Calculated properties

compound	symmetry	case	method	atomic volume [Å^3/atom]	observed
YPdAs	No. 187	-	r2SCAN	20.2	-
K2S2O5	P21/m	-1.5% biaxial strain in the (001) plane	HSE06	18.1	unstrained K2S2O5 (P21/m): volume = 17.50 Å³/atom (diffraction)